Calculated properties

- In1 Ti2 (Cmcm, no. 63), -1.5% equibiaxial strain in (001): r²SCAN atomic volume 18 Å³ per atom
- C2 Si1 V1 (Pmn2$_1$, no. 31): MACE-MPA-0 (machine-learned potential) heat of formation 0.0 eV atom⁻¹
- TiRuGe (P-6m2): RPA@r2SCAN heat of formation -0.5 eV atom⁻¹
- alpha-PbO2 (Pbcn), +1.2% shear strain between [001] and [100]: r²SCAN calculated electronic band gap 0.0 eV; vs experiment: unstrained PbO2 (β, P42/mnm): optical gap 1.7 eV
- Gd2 O7 Si2 (C2/m, no. 12): rigid-ion Morse (force field) Voigt–Reuss–Hill shear modulus 56.00 GPa, polycrystalline Young's modulus (Hill) 144.5 GPa, ν$_H$ 0.290, longitudinal sound speed in the polycrystalline material 5.943 km/s, speed of sound (shear waves, polycrystal) 3.232 km/s, θ$_D$ from elastic constants 449.8 K
- Cd4 S1 Te3 (I$\bar{4}$2m, no. 121): rMS-RPBEl heat of formation -0.5 eV atom⁻¹
- A15 Mo$_3$Ir, at a pressure of 2.5 GPa: HSEsol density of electronic states g(E) within roughly 0.2 eV on either side of the Fermi level 0.797 states/eV per atom
- HfSe3 (P21/m), -1% biaxial strain in the (001) plane: r2SCAN+D3(BJ) unit cell dimension a 5.344 Å, length of lattice vector b 3.687 Å, lattice parameter c 9.502 Å, volumetric mass density 7.431 g/cm³, nearest-neighbor distance averaged over all atoms 2.529 Å, shortest Hf–neighbor distance in the first coordination shell 2.703 Å; vs experiment: HfSe3 (P21/m): a = 5.379 Å (295 K, powder X-ray diffraction, on the paper's own axes)
- Cu1 Ga1 I4 (I$\bar{4}$, no. 82): N12 (remark: doubtful: it relaxed to a cell whose proportions differ from the given one's by over 8%) heat of formation -0.4 eV atom⁻¹
- Ga2 Mg1 Se2 Te2 (C2, no. 5): DD-RSH-CAM calculated minimum direct band gap 2.621 eV
- Co1 Nb3 (Fm$\bar{3}$m, no. 225): PBEsol incompressibility 201 GPa
- Ag1 Cl1 S1 Sr1 (P4/nmm, no. 129): r2SCAN+D3(BJ)-ATM calculated minimum direct band gap 1.719 eV
- Ga1 N2 S1 Zr4 (P$\bar{6}$m2, no. 187): SevenNet-0 (machine-learned potential) incompressibility 142 GPa
- Cu2NiI4 (I-42m): HSE06 largest single-site spin moment (m$_{max}$) 1.448 Bohr magnetons
- Ag1 Si2 Y3 Zn3 (P$\bar{6}$2m, no. 189): PET-OMat-S (machine-learned potential) stiffness matrix element C44 67.96 GPa, ν$_H$ 0.246, longitudinal sound speed in the polycrystalline material 5.027 km/s, speed of sound (shear waves, polycrystal) 2.919 km/s, θ$_D$ from elastic constants 356.9 K
- As1 Pd1 Sc1 (F$\bar{4}$3m, no. 216), using the ScPdSb cell parameters: r²SCAN (remark: doubtful: the gap is so narrow that the bands may be crossed or inverted) calculated electronic band gap 0.1 eV